Calculated properties

Calculations on the (010) surface of Ni2GeSi [Pmn21] (15.7 Å film) with PET-OMat-S (machine-learned potential) yield a surface formation energy of 1.53 J m⁻².

Calculations on Si3C [Imm2] with DFT-r2SCAN yield a mass per unit volume of 2.692 g cm⁻³, a mean NN distance of 1.930 Å, a cell length a of 3.397 Å, a cell parameter along the b axis of 11.54 Å, a c of 6.056 Å and an average nearest-neighbor distance around Si (CN = 4) of 2.197 Å.

Calculations on Ti2TaNbSi8 [C222] with PET-OMat-S (machine-learned potential) yield a volume of 14.5 A^3/atom.

Calculations on SnGe2Si3N8 [Pm] with DFT-PBE (remark: doubtful: it includes the strain energy of another functional's geometry) yield a ΔEf of -0.44 eV/atom.

Calculations on Ga4AlPAs4 [Imm2] with HSE06@PBE yield a calculated direct band gap of 1.759 eV.

With DFT (LDA), we obtain for the point defect Sb_Te in NaCl-type strontium monotelluride (1 of 16 replaced) (remark: doubtful: it includes the strain energy of another functional's geometry) a substitutional energy of 2.50 eV.

Calculations on HfZrTiN3 [Imm2] with DFT-PBEsol yield a ΔEf of -1.93 eV/atom.

With DFT-PBE, we obtain for ScGaO3 [R3c] a ΔEf of -2.63 eV/atom.

Calculations on the point defect Si_N (site 1 of 3) in Al2NP [P3m1] (1 of 9 replaced) with DFT-PBE (remark: doubtful: it includes the strain energy of another functional's geometry) yield a substitutional energy of 3.17 eV.

With SCAN, we obtain for Li2CdCl4 [Fd-3m] (remark: doubtful) a hole effective mass mh* harmonically averaged over directions of 1.122 m₀.

Calculations on the point defect Cl_F in rhombohedral ferric fluoride (1 of 24 replaced) with DFT-r2SCAN (remark: not the ground state) yield a cell spin magnetic moment of 40 μB and a maximum site-projected spin moment of 4.334 μB.

Calculations on Al4Ta3NbO16 [Immm] with mBJ yield a hole effective mass mh* harmonically averaged over directions of 1.878 m₀.

With PBE+D3, we obtain for the (100) face of GaAlSb2 [P-4m2] (10.9 Å thin film) an IP of 4.64 eV.

With DFT-PBE, we obtain for KLaAl8 [C2/m] a ΔEf of -0.16 eV/atom.

Calculations on the (010) face of Ta2O5 (ditantalum pentoxide) [Cmmm] (6.6 Å thin film) with LAK yield an IP of 5.94 eV.

With PBE+D3(BJ), we obtain for a sheet of Pt2Se3Te [P3m1] (3 layers) (remark: doubtful) a work function φ of 4.76 eV.

Calculations on La2NiO4 [Fmmm] with DFT-PBEsol yield an average DOS within approximately ±0.4 eV of the Fermi level of 0.400 states/eV per atom, a spin polarization near the Fermi level of -55.47 % and a maximum site-projected spin moment of 0.695 μB. As measured, La2NiO4 (phase not stated) has an ordered moment of 1.68 μB (for Ni, neutron diffraction).

Calculations on a neutral Si interstitial in Si2N2O [Cmc21] (30-atom cell, from the pure elements) with DFT-PBE (remark: doubtful: it includes the strain energy of another functional's geometry) yield an E_form of 5.55 eV.

With DFT-r2SCAN, we obtain for the (010) face of In2O3 (diindium trioxide) [Pbcn] (5.5 Å thin film) an IP of 6.48 eV. In the lab, In2O3 (Ia-3) shows an ionisation energy of 8.15 eV.

With PET-OMAD-S (machine-learned potential), we obtain for the (110) face of TiTaSi4 [F222] (6.2 Å thin film) a surface formation energy of 2.62 J m⁻².

With AM05, we obtain for Hf substituting for Nb in NbReSi [P-62m] (16.7% Hf) an average DOS within approximately ±0.4 eV of the Fermi level of 0.499 states/eV per atom.

With BLYP, we obtain for MgZn3Si4N8 [P1] a ΔEf of -1.02 eV/atom.

Calculations on a 2D slab of InGaO2 [R3m] (1-layer) with PBE+D3(BJ) yield a calculated direct band gap of 1.523 eV.

With DFT-PBE, we obtain for GaInO3 [R3c] a volume of 11.5 A^3/atom. Measurements on GaInO3 (P63/mmc) find a volume of 11.42 Å³/atom (diffraction).

Calculations on the (110) face of HfTaC2 [P4/mmm] (4.5 Å thin film) with DFT (LDA) yield a work function φ of 3.47 eV.

Calculations on ScInGa2O6 [R3] with MACE-MPA-0 (machine-learned potential) yield a volume of 11.3 A^3/atom.

With HSEsol, we obtain for In2Ga2AlP5 [R3m] a calculated direct band gap of 1.573 eV.

With DFT-r2SCAN, we obtain for CuI [P3m1] a calculated direct band gap of 2.048 eV. In the lab, CuI (sphalerite, F-43m) shows a band gap of 2.95 eV (298 K, direct).

With DFT-PBE, we obtain for the (11-20) face of HfZrCN [R3m] (9.7 Å thin film) (remark: doubtful: it includes the strain energy of another functional's geometry) a surface formation energy of 3.15 J m⁻².

Calculations on InSc2AlO6 [Cm] with MACE-MPA-0 (machine-learned potential) yield a volume of 12.7 A^3/atom.

With PET-OMat-S (machine-learned potential), we obtain for the (100) face of TaMo [Cmmm] (8.0 Å thin film) a surface formation energy of 3.03 J m⁻².

Calculations on wurtzite tin monocarbide with DFT (LDA) yield a cell length a of 3.529 Å, a c of 5.781 Å, a mass per unit volume of 6.961 g cm⁻³, a mean NN distance of 2.161 Å and a shortest distance between non-H atoms of 2.161 Å.